Simulation summary

Task: estimate the r²SCAN shifted to the HSE06 gap result for Be2GeSiAs4 in I-4.
Answer: long-wavelength refractive index 3.17, optical permittivity ε_opt 10.0, real refractive index (589 nm) 3.60, optical birefringence (λ → ∞) 0.025, optical anisotropy Δn (589 nm) 0.027 and direct absorption onset at α = 1 μm⁻¹ 2.14 eV

Task: estimate the r²SCAN shifted to the HSE06 gap result for Ba₃Sc₂TeO₉ in P6₃mc, #186.
Answer: long-wavelength refractive index 1.95, optical permittivity ε_opt 3.79, real refractive index (589 nm) 1.98, optical birefringence (λ → ∞) 0.012, optical anisotropy Δn (589 nm) 0.013 and V-number 41

Task: estimate the r²SCAN shifted to the HSE06 gap result for Na₃PdRh₃S₈ in R-3m, #166.
Answer: long-wavelength refractive index 3.13, optical permittivity ε_opt 9.79, real refractive index (589 nm) 3.73, optical birefringence (λ → ∞) 0.671, optical anisotropy Δn (589 nm) 1.320 and direct absorption onset at α = 1 μm⁻¹ 1.50 eV

Q: What does r²SCAN shifted to the HSE06 gap give for Sr(N₃)Br in P2₁/m, #11?
A: The long-wavelength refractive index is 1.90, the optical permittivity ε_opt is 3.61, the real refractive index (589 nm) is 1.94, the optical birefringence (λ → ∞) is 0.556, the optical anisotropy Δn (589 nm) is 0.611 and the V-number is 29.

Task: estimate the r²SCAN+rVV10 shifted to the HSE06 gap result for 1T-HfSe2 in P-3m1.
Answer: long-wavelength refractive index 3.06, optical permittivity ε_opt 9.37, real refractive index (589 nm) 3.89, optical birefringence (λ → ∞) 0.479, optical anisotropy Δn (589 nm) 0.894 and direct absorption onset at α = 1 μm⁻¹ 2.25 eV
In experiments on it, the refractive index is 2.84 (at 589 nm, only one index listed) and the electronic permittivity is 7.25 (in the basal plane, FTIR micro-reflectance).

Q: What does r²SCAN+rVV10 shifted to the HSE06 gap give for CsAgCu₂Cl₄ in I222, #23?
A: The long-wavelength refractive index is 1.78, the optical permittivity ε_opt is 3.18, the real refractive index (589 nm) is 1.82, the optical birefringence (λ → ∞) is 0.030, the optical anisotropy Δn (589 nm) is 0.031 and the V-number is 30.

Task: estimate the r²SCAN+rVV10 shifted to the HSE06 gap result for K₄Tb₃HoS₈ in R-3m, #166.
Answer: long-wavelength refractive index 2.16, optical permittivity ε_opt 4.68, real refractive index (589 nm) 2.27, optical birefringence (λ → ∞) 0.106, optical anisotropy Δn (589 nm) 0.133 and V-number 15

Task: estimate the r²SCAN+rVV10 shifted to the HSE06 gap result for C₁₈H₆Mg₃O₁₂ in R-3, #148.
Answer: long-wavelength refractive index 1.84, optical permittivity ε_opt 3.38, real refractive index (589 nm) 1.89, optical birefringence (λ → ∞) 0.429, optical anisotropy Δn (589 nm) 0.485 and V-number 21

Q: What does r²SCAN+rVV10 shifted to the HSE06 gap give for CsBr₂ in I4/mmm, #139?
A: The long-wavelength refractive index is 2.11, the optical permittivity ε_opt is 4.45, the real refractive index (589 nm) is 2.56, the optical birefringence (λ → ∞) is 1.199, the optical anisotropy Δn (589 nm) is 2.104 and the direct absorption onset at α = 1 μm⁻¹ is 2.62 eV.

Task: estimate the r²SCAN+rVV10 shifted to the HSE06 gap result for FrZnCmS₃ in Cmcm, #63.
Answer: long-wavelength refractive index 2.22, optical permittivity ε_opt 4.91, real refractive index (589 nm) 2.32, optical birefringence (λ → ∞) 0.112, optical anisotropy Δn (589 nm) 0.136 and V-number 16

Task: estimate the r²SCAN shifted to the HSE06 gap+SOC result for Bi₃Se₄Br in C2/m, #12.
Answer: long-wavelength refractive index 3.65, optical permittivity ε_opt 13.3, real refractive index (589 nm) 4.72, optical birefringence (λ → ∞) 0.561, optical anisotropy Δn (589 nm) 0.887 and direct absorption onset at α = 1 μm⁻¹ 1.22 eV

Task: estimate the r²SCAN+U shifted to the HSE06 gap result for Fe7(HPO4)4(PO4)2 in P-1.
Answer: long-wavelength refractive index 1.71, optical permittivity ε_opt 2.92, real refractive index (589 nm) 1.73, optical birefringence (λ → ∞) 0.048, optical anisotropy Δn (589 nm) 0.051 and V-number 54

Task: estimate the r²SCAN shifted to the HSE06 gap+SOC result for BaIn₂ThTe₄ in P2/m, #10.
Answer: long-wavelength refractive index 3.18, optical permittivity ε_opt 10.1, real refractive index (589 nm) 3.84, optical birefringence (λ → ∞) 0.301, optical anisotropy Δn (589 nm) 0.304 and direct absorption onset at α = 1 μm⁻¹ 1.25 eV

Q: What does r²SCAN+rVV10 shifted to the HSE06 gap give for Ba2ZnTeSe5 in Cmc21?
A: The long-wavelength refractive index is 3.17, the optical permittivity ε_opt is 10.1, the real refractive index (589 nm) is 4.21, the optical birefringence (λ → ∞) is 0.407, the optical anisotropy Δn (589 nm) is 1.622 and the direct absorption onset at α = 1 μm⁻¹ is 1.36 eV.

Task: estimate the r²SCAN shifted to the HSE06 gap result for KCoHfS₃ in P2₁/m, #11.
Answer: long-wavelength refractive index 2.63, optical permittivity ε_opt 6.93, real refractive index (589 nm) 2.68, optical birefringence (λ → ∞) 0.590, optical anisotropy Δn (589 nm) 0.647 and direct absorption onset at α = 1 μm⁻¹ 1.35 eV

Q: What does r²SCAN+U shifted to the HSE06 gap give for Co₄InO₈ in Cm, #8?
A: The long-wavelength refractive index is 2.45, the optical permittivity ε_opt is 6.02, the real refractive index (589 nm) is 2.77, the direct absorption onset at α = 1 μm⁻¹ is 2.23 eV, the theoretical absorption onset relative to the band gap is 0.24 eV and the direct absorption onset at α = 10 μm⁻¹ is 2.49 eV.

Task: estimate the r²SCAN+rVV10 shifted to the HSE06 gap result for KSiSe₃ in P-1, #2.
Answer: long-wavelength refractive index 2.44, optical permittivity ε_opt 5.94, real refractive index (589 nm) 2.75, optical birefringence (λ → ∞) 0.597, optical anisotropy Δn (589 nm) 1.065 and direct absorption onset at α = 1 μm⁻¹ 2.50 eV

Task: estimate the r²SCAN+rVV10 shifted to the HSE06 gap result for C₇H₁₄ClN₁₀O₆Pr in P-1, #2.
Answer: long-wavelength refractive index 1.70, optical permittivity ε_opt 2.89, real refractive index (589 nm) 1.72, optical birefringence (λ → ∞) 0.198, optical anisotropy Δn (589 nm) 0.213 and V-number 43

Q: What does r²SCAN+rVV10 shifted to the HSE06 gap give for Rb₂Ga₂Sb₂Se in C2/m, #12?
A: The long-wavelength refractive index is 3.03, the optical permittivity ε_opt is 9.20, the real refractive index (589 nm) is 3.31, the optical birefringence (λ → ∞) is 0.403, the optical anisotropy Δn (589 nm) is 0.423 and the direct absorption onset at α = 1 μm⁻¹ is 0.87 eV.

Q: What does r²SCAN+rVV10 shifted to the HSE06 gap give for In₄SnSe₇ in Pmn2₁, #31?
A: The long-wavelength refractive index is 2.61, the optical permittivity ε_opt is 6.79, the real refractive index (589 nm) is 2.92, the optical birefringence (λ → ∞) is 0.031, the optical anisotropy Δn (589 nm) is 0.062 and the direct absorption onset at α = 1 μm⁻¹ is 2.37 eV.

Task: estimate the r²SCAN shifted to the HSE06 gap result for SrCuInS₃ in Cmcm, #63.
Answer: long-wavelength refractive index 2.58, optical permittivity ε_opt 6.64, real refractive index (589 nm) 2.82, optical birefringence (λ → ∞) 0.060, optical anisotropy Δn (589 nm) 0.100 and direct absorption onset at α = 1 μm⁻¹ 1.75 eV

Task: estimate the r²SCAN+rVV10 shifted to the HSE06 gap result for K₂TlInCl₆ in R3, #146.
Answer: long-wavelength refractive index 1.75, optical permittivity ε_opt 3.05, real refractive index (589 nm) 1.79, optical birefringence (λ → ∞) 0.016, optical anisotropy Δn (589 nm) 0.018 and V-number 24

Task: estimate the r²SCAN shifted to the HSE06 gap result for TlAgF₅ in Immm, #71.
Answer: long-wavelength refractive index 1.77, optical permittivity ε_opt 3.13, real refractive index (589 nm) 1.94, optical birefringence (λ → ∞) 0.249, optical anisotropy Δn (589 nm) 0.378 and direct absorption onset at α = 1 μm⁻¹ 2.73 eV

Q: What does r²SCAN+rVV10 shifted to the HSE06 gap give for Eu(H₂PO₄)₂·H₂O in P-1, #2?
A: The long-wavelength refractive index is 1.53, the optical permittivity ε_opt is 2.33, the real refractive index (589 nm) is 1.54, the optical birefringence (λ → ∞) is 0.035, the optical anisotropy Δn (589 nm) is 0.035 and the direct absorption onset at α = 1 μm⁻¹ is 4.78 eV.

Task: estimate the r²SCAN shifted to the HSE06 gap result for BaZnAs₂O₇ in P2₁/c, #14.
Answer: long-wavelength refractive index 1.74, optical permittivity ε_opt 3.02, real refractive index (589 nm) 1.76, optical birefringence (λ → ∞) 0.018, optical anisotropy Δn (589 nm) 0.018 and V-number 51

Task: estimate the r²SCAN shifted to the HSE06 gap result for RaSbO2Br in Cmcm.
Answer: long-wavelength refractive index 1.96, optical permittivity ε_opt 3.86, real refractive index (589 nm) 2.01, optical birefringence (λ → ∞) 0.110, optical anisotropy Δn (589 nm) 0.118 and V-number 27

Q: What does r²SCAN shifted to the HSE06 gap give for TlCeO(PO₄) in C2/c, #15?
A: The long-wavelength refractive index is 1.98, the optical permittivity ε_opt is 3.93, the real refractive index (589 nm) is 2.06, the optical birefringence (λ → ∞) is 0.140, the optical anisotropy Δn (589 nm) is 0.142 and the V-number is 15.

Q: What does r²SCAN+rVV10 shifted to the HSE06 gap give for AgHg₂AlTe₄ in I-42m, #121?
A: The long-wavelength refractive index is 3.10, the optical permittivity ε_opt is 9.60, the real refractive index (589 nm) is 3.70, the optical birefringence (λ → ∞) is 0.014, the optical anisotropy Δn (589 nm) is 0.028 and the direct absorption onset at α = 1 μm⁻¹ is 1.02 eV.

Task: estimate the r²SCAN+rVV10 shifted to the HSE06 gap result for C₈H₁₀BrNO in P-1, #2.
Answer: long-wavelength refractive index 1.81, optical permittivity ε_opt 3.26, real refractive index (589 nm) 1.86, optical birefringence (λ → ∞) 0.344, optical anisotropy Δn (589 nm) 0.394 and V-number 20

Q: What does r²SCAN+rVV10 shifted to the HSE06 gap give for C₁₀H₁₀Br₂N₆O₂Zn in P2₁/m, #11?
A: The long-wavelength refractive index is 1.81, the optical permittivity ε_opt is 3.28, the real refractive index (589 nm) is 1.87, the optical birefringence (λ → ∞) is 0.249, the optical anisotropy Δn (589 nm) is 0.283 and the V-number is 18.

Task: estimate the r²SCAN shifted to the HSE06 gap result for Rb3PaO4 in P2/c.
Answer: long-wavelength refractive index 1.78, optical permittivity ε_opt 3.18, real refractive index (589 nm) 1.82, optical birefringence (λ → ∞) 0.052, optical anisotropy Δn (589 nm) 0.057 and V-number 34

Task: estimate the r²SCAN+rVV10 shifted to the HSE06 gap result for C₄H₇K₃O₁₂P₂ in P-1, #2.
Answer: long-wavelength refractive index 1.52, optical permittivity ε_opt 2.32, real refractive index (589 nm) 1.53, optical birefringence (λ → ∞) 0.094, optical anisotropy Δn (589 nm) 0.098 and V-number 75